* Ca2AlGeAs in P-1, P substituting for As, 1 in 6: DFT-HSE06 calculated widest gap in the density of states around E_F 0.369 eV, calculated gap between the highest occupied and lowest unoccupied levels 0.369 eV
* cadmium mercury zinc telluride (CdHgZnTe3) in P3m1, trigonal, Zn(Hg)[0] (site 1 of 2), 36-atom host supercell: HISS calculated widest gap in the density of states around E_F 1.272 eV, calculated gap between the highest occupied and lowest unoccupied levels 1.272 eV
* platinum sulfide (PtS2) in Fd-3m, cubic: TASK calculated widest gap in the density of states around E_F 1.919 eV, calculated gap between the highest occupied and lowest unoccupied levels 1.919 eV; vs observed: PtS2 (P-3m1): band gap 0.7 eV (powder, quoted from Hulliger)
* epsilon-MoO3, Pt(Mo), with 12.5% platinum: r²SCAN+rVV10 calculated widest gap in the density of states around E_F 0.427 eV, calculated gap between the highest occupied and lowest unoccupied levels 0.427 eV; vs observed: undoped MoO3 (α, orthorhombic): band gap 3.0 eV (bulk, approximate value)
* La2W3O12 in C2/c, Ru substituting for W (4-fold site), 1 in 6: DFT-HSE06 calculated widest gap in the density of states around E_F 2.538 eV, calculated gap between the highest occupied and lowest unoccupied levels 2.538 eV, total spin moment m_s of the cell 2 μB
* ordered Cd0.5Zn0.5S0.25Se0.75 in R3m, rhombohedral, Br(Se) (next to 4 Zn), 1/12 substitution: DFT-HSE06 calculated widest gap in the density of states around E_F 1.403 eV, calculated gap between the highest occupied and lowest unoccupied levels 0.000 eV
* Mg2SiTe4 in I-42m, tetragonal, As(Te), 1/20 substitution: AM05 (remark: doubtful) calculated widest gap in the density of states around E_F 1.074 eV
* KNa2AsI6 in R3, rhombohedral: DFT-HSE06 calculated widest gap in the density of states around E_F 3.378 eV, calculated gap between the highest occupied and lowest unoccupied levels 3.378 eV